Within GW (G₀W₀@r2SCAN), ZnPSe3 (R-3) is found to have a calculated band gap of 2.49 eV. Within evGW0@r2SCAN, Al2SnSe (I-42d) (+3% biaxial strain in the (110) plane) is found to have a calculated band gap of 1.37 eV. ScPt2In (Cmcm) was studied in WC, where its calculated band gap equals 0.00 eV. Within HSE06+D3(BJ), CIn4Cl6O (R3m) is found to have a calculated band gap of 2.93 eV. Within HISS, Cd2Hg3Te5 (R3m) (under biaxial strain of -1% in the (0001) plane) is found to have a calculated band gap of 0.76 eV. Cu2Al2Se3Te (C2) was studied in GGA-PBEsol, where its calculated band gap equals 0.85 eV. Measurements on AgAlS2 (I-42d) find a band gap of 3.13 eV (single crystal, room-temperature gap). Within HSE06, AgAlS2 (P3m1) is found to have a calculated band gap of 2.85 eV. Ba2SrRuSe6 (R-3) was studied in HSE06, where its calculated band gap equals 0.00 eV. Within HSE06+D3(BJ), BaBi2O4 (C2/m) ((100) plane strained biaxially by +2.4%, remaining dimensions unchanged) is found to have a calculated band gap of 3.71 eV. Within SOGGA11, GeSiC2 (R3m) (+1% strain applied along the [0001] axis) is found to have a calculated band gap of 0.00 eV. YSc2Al2N5 (Cm) was studied in r2SCAN+D3(BJ), where its calculated band gap equals 0.96 eV. BaCaAg2Te2F2 (P4mm) (at 3 GPa) was studied in MN15-L, where its calculated band gap equals 1.73 eV.